First-principles data

Formula, Space group, System, experimental value, Method, Remark, Result
wolframite-type magnesium molybdate, No. 13, under an applied pressure of 4 GPa, "MgMoO4 (C2/m) at ambient pressure: band gap = 4.97 eV (single crystal, optical absorption edge)", DFT-HSE06, -, calculated VBM–CBM gap 4.1 eV
Zn4SeS2Te, No. 8, +3.6% [100] uniaxial strain, -, DFT-r2SCAN, -, lowest optical-branch frequency at the BZ center (negative for an imaginary mode) 54.21 cm^-1
Ag2SnGeBr6, R3, -4.5% uniaxial strain along [0001], -, r2SCAN+SOC, -, total energy per atom referenced to zero strain 1.995 meV/atom; uniaxial normal stress (compression negative) -0.435 GPa
Mg2Si2PSbAs2, No. 5, "+3% biaxial strain in (001), no Poisson relaxation", -, rSCAN, -, calculated minimum direct energy gap 1.235 eV
Hf2ZrSe4Te2, P3m1, at 1 GPa, -, r2SCAN+rVV10, -, volume strain εV -3.109 %
ZrS2Br2, No. 12, "+2% biaxial strain in (001), no Poisson relaxation", -, HSE06+D3, -, average distance from each atom to its closest neighbor 2.427 Å; minimum first-shell distance around S 2.038 Å; first-shell S bond distance (max.) 2.038 Å
Ti2Al3, P4/m, -, -, DFT-r2SCAN, -, volume 16 A^3/atom
InAlNi, No. 216, -, -, DFT-HSE06, -, volume 17 A^3/atom
Al5Zn3, No. 166, -, -, MACE-MPA-0 (machine-learned potential), -, modulus of rigidity (Hill average) 16.90 GPa; isotropic Young's modulus in the Voigt–Reuss–Hill (VRH) scheme 46.98 GPa; second-order elastic constant C11 89.81 GPa; second-order elastic constant C12 56.85 GPa; second-order elastic constant C13 64.63 GPa; second-order elastic constant C33 87.13 GPa
ordered CuGa0.5In1.5, No. 115, -, -, vdW-DF2, doubtful: it includes the strain energy of another functional's geometry, enthalpy of formation 0.2 eV atom⁻¹
PdTa, No. 123, -, -, DFT-PBEsol, -, elastic Debye temperature θD 317.8 K
BiSnCu, No. 216, -, -, DFT-PBEsol, -, modulus of rigidity (Hill average) 13.31 GPa; isotropic Young's modulus in the Voigt–Reuss–Hill (VRH) scheme 37.56 GPa; second-order elastic constant C11 122.1 GPa; second-order elastic constant C12 44.12 GPa; second-order elastic constant C44 5.18 GPa; Poisson's ratio (Voigt–Reuss–Hill average) 0.411
InAg2Ti, No. 216, keeping the ZrAg2In lattice, -, DFT-PBEsol, -, room-temperature resistivity 46 micro-ohm cm
MoAlB4, P6/mmm, -, -, MACE-MPA-0 (machine-learned potential), -, enthalpy of formation -0.2 eV atom⁻¹
MgPt3, No. 65, -, MgPt3 (P4/mmm): volume = 14.00 Å³/atom (diffraction), r2SCAN+SOC, -, volume 15 A^3/atom
CdPt2Ba, No. 166, -, -, WC, -, "near-Fermi-level density of states (DOS, window half-width ≈ 0.2 eV) 0.459 states/eV per atom; mean carrier speed at the Fermi energy 6.393 10⁵ m/s"
vanadium aluminum carbide, No. 160, -, "V2AlC (P63/mmc): shear modulus = 116 GPa, Young's modulus = 235 GPa", DFT-PBEsol, -, "near-Fermi-level density of states (DOS, window half-width ≈ 0.2 eV) 0.528 states/eV per atom; mean carrier speed at the Fermi energy 3.228 10⁵ m/s; modulus of rigidity (Hill average) 138.1 GPa; isotropic Young's modulus in the Voigt–Reuss–Hill (VRH) scheme 330.3 GPa; Drude ħω_p (rms average over x, y and z) 4.050 eV; bare in-plane plasma frequency ωp,ab 4.712 eV"
Zr3S2Se4, No. 164, keeping the Pt3S2Se4 lattice, -, HSE06+D3(BJ), doubtful: it relaxed to a cell whose proportions differ from the given one's by over 8%, "near-Fermi-level density of states (DOS, window half-width ≈ 0.2 eV) 0.105 states/eV per atom"
Pb3PtBa, No. 107, -, -, DFT-r2SCAN, without LO-TO splitting, maximum zone-center phonon frequency (no LO-TO splitting) 133 cm^-1
MoV4, No. 166, under an applied pressure of 12 GPa, -, DFT-HSE06, -, calculated VBM–CBM gap 0.0 eV
InGa5Te3Se3, Cm, +1% uniaxial strain along [010], -, rVV10, without LO-TO splitting, maximum zone-center phonon frequency (no LO-TO splitting) 267 cm^-1
Mn3Hg2S2Te3, No. 160, -, -, DFT (LDA), not the ground state, "near-Fermi-level density of states (DOS, window half-width ≈ 0.2 eV) 0.111 states/eV per atom; spin polarization near EF 2.92 %; largest atomic spin magnetic moment 4.837 Bohr magnetons"
GaW2, No. 69, -, -, DFT-HSE06, "doubtful: the average over energy may be far from the value at the Fermi level itself, and can even change the other way", "near-Fermi-level density of states (DOS, window half-width ≈ 0.4 eV) 0.538 states/eV per atom"
NaAlTe2, R-3m, -, -, DFT-PBEsol, doubtful: the gap is so narrow that the bands may be inverted, me* 0.28 m_e